Calculated properties

crystal, theory, volume per atom [Å^3/atom], expt.
Cu3Ti-type Cu3Sn, optB86b-vdW, 14.3, volume 14.05 Å³/atom (diffraction)